orthorhombic Sb₂Te₂Se (space group Pnma) by r²SCAN+rVV10 -> energy above hull 93 meV/atom, cohesive energy 2.76 eV/atom, density 5.61 g/cm³, formation energy with spin-orbit coupling -0.096 eV/atom
monoclinic Rb₂AcScS₄ (space group P2/m) by r²SCAN+rVV10 -> volume 28.4 Å³/atom
tetragonal HfTi₂As₂ (space group P4/mbm) by r²SCAN -> nearest neighbours (Ti–As) 2.66 Å, nearest neighbours (Hf–As) 2.70 Å
RhP3O9 (space group Cc) by r²SCAN -> mean Bader charge (Rh) 1.62 e, mean Bader charge (P) 3.90 e, mean Bader charge (O) -1.48 e
triclinic GdCuW₂O₈ (space group P1̄) by r²SCAN -> volume 12.6 Å³/atom; vs observed: volume 12.63 Å³/atom (diffraction)
cubic Ca₃FeAlSi₃O₁₂ (space group Ia3̄) by r²SCAN+U -> field gradient Vzz (Al) 0.79 ×10²¹ V/m², field gradient's asymmetry (Al) 0.00, quadrupole coupling size (Al) 2.82 MHz, highest NQR line (Al) 0.845 MHz, field gradient Vzz (Si) -1.47 ×10²¹ V/m², field gradient's asymmetry (Si) 0.90
tetragonal NaTcMnAs₂ (space group I4̄m2) by r²SCAN -> formation energy -0.40 eV/atom
RbPdPaTe3 (space group Cmcm) by r²SCAN+rVV10 -> energy above hull 0.0 meV/atom, cohesive energy 4.33 eV/atom, density 6.98 g/cm³, formation energy with spin-orbit coupling -1.062 eV/atom
tetragonal BaSr₄Mo₅O₁₅ (space group P4/mmm) by r²SCAN+U -> states at the Fermi level 0.12 per eV per atom
orthorhombic Cu₂O(SeO₃)₂ (space group Pba2) by HSE06 -> computed least direct gap 1.63 eV, computed band gap with spin-orbit coupling 1.63 eV
orthorhombic RbFe₂Se₃ (space group Cmcm) by r²SCAN+rVV10 -> largest spin moment within a sphere 3.18 μB, best other order less best altermagnet -4.4 meV per magnetic atom
SrMgZnF6 (space group P-31c) by r²SCAN with spin–orbit coupling -> r2SCAN gap with the coupling 6.13 eV
monoclinic Ni₃GeP (space group Cm) by r²SCAN -> plasma frequency 3.66 eV, rms Fermi velocity 3.56 ×10⁵ m/s, resistivity times mean free path 14.4 ×10⁻¹⁶ Ω m², lowest plasma frequency 2.98 eV, highest plasma frequency 4.32 eV, resistivity times mean free path along best axis 11.4 ×10⁻¹⁶ Ω m²
La5Ru2In (space group I4/mcm) by r²SCAN -> electrons per atom (filled shells, In 5s) 1.2, band centre from the Fermi level (filled shells, In 5s) -5.37 eV, electrons per atom (filled shells, In 5p) 2.3, band centre from the Fermi level (filled shells, In 5p) -1.15 eV
tetragonal Hf₂AlBi₃ (space group P4̄m2) by r²SCAN -> reflectance (450 nm) 50 %, reflectance (550 nm) 50 %, reflectance (633 nm) 46 %, reflectance (650 nm) 46 %
K3InV2Cl9 (space group P-3m1) by r²SCAN+U+rVV10 -> nearest neighbours (V–Cl) 2.36 Å, nearest neighbours (In–Cl) 3.01 Å, nearest neighbours (K–Cl) 3.30 Å
triclinic C₁₄H₁₀BrF₃O₄ (space group P1̄) by r²SCAN+rVV10 -> hole mass (at 13° from [110]) 9.2 m_e, hole mass (at 20° from [1−10]) 20 m_e, hole mass (at 5° from the normal to the ab plane) 35 m_e
orthorhombic Cs₇TaAs₄ (space group Pmn2₁) by r²SCAN+rVV10 -> computed least direct gap with spin-orbit coupling 1.22 eV
orthorhombic RbNaPdSb₂ (space group Cmcm) by r²SCAN+rVV10 -> volume 30.2 Å³/atom
monoclinic Ag₅SbSe₅ (space group C2/m) by r²SCAN -> mean interband ε2 from 800 to 2500 nm 16
HfZr2Ru5B2 (space group P4/mbm), 99Ru Mössbauer spectrum by r²SCAN -> mean isomer shift against Ru metal -0.17 mm/s
orthorhombic Au₃Zn₂Al (space group Cmmm) by r²SCAN -> states at the Fermi level 0.20 per eV per atom
tetragonal V₂Al₃ (space group P4/m) by r²SCAN -> field gradient Vzz (V) 2.78 ×10²¹ V/m², field gradient's asymmetry (V) 0.42, quadrupole coupling size (V) 3.49 MHz, highest NQR line (V) 0.735 MHz
triclinic Ba₃SrMo₄O₁₆ (space group P1) by r²SCAN -> hole mass (at 15° from a) 3.9 m_e, hole mass (at 12° from [11−1]) 5.2 m_e, hole mass (at 26° from [1−1−1]) 13 m_e
tetragonal Yb₂Zr₂O₅Se₂ (space group I4/mmm) by r²SCAN -> electrons per atom (filled shells, O 2p) 4.9, band centre from the Fermi level (filled shells, O 2p) -4.16 eV, electrons per atom (filled shells, Se 4p) 4.5, band centre from the Fermi level (filled shells, Se 4p) -1.74 eV
tetragonal Hf₃Ni₂Zn (space group P4/mmm) by r²SCAN -> quadrupole coupling size (Zn) 1.47 MHz, highest NQR line (Zn) 0.441 MHz
hexagonal Sr₂Zn₂SnSi (space group P6̄m2) by r²SCAN -> states at Fermi level with spin-orbit coupling 0.22 per eV per atom
Cs3NaW2O8 (space group P-3m1) by r²SCAN -> formation energy -2.36 eV/atom
monoclinic ScTaNb₂C₄ (space group P2/m) by r²SCAN -> field gradient Vzz (Sc) 0.28 ×10²¹ V/m², field gradient's asymmetry (Sc) 0.50, quadrupole coupling size (Sc) 1.51 MHz, highest NQR line (Sc) 0.316 MHz, field gradient Vzz (Ta) -5.88 ×10²¹ V/m², field gradient's asymmetry (Ta) 0.39
tetragonal Mg₆ZnCoO₈ (space group P4/mmm) by r²SCAN+U -> field gradient Vzz (Zn) -0.158 ×10²¹ V/m², field gradient's asymmetry (Zn) 0.42, quadrupole coupling size (Zn) 0.466 MHz, highest NQR line (Zn) 0.135 MHz, field gradient Vzz (Co) 10.7 ×10²¹ V/m², field gradient's asymmetry (Co) 0.16
triclinic C₁₄H₃₀CoN₂O₁₆ (space group P1̄) by r²SCAN+U+rVV10 -> quadrupole coupling size (Co) 114 MHz, highest NQR line (Co) 23.8 MHz
orthorhombic ZrAuSb₂ (space group Amm2) by r²SCAN -> permittivity at 633 nm (ε1) -1.2, permittivity at 633 nm (ε2) 19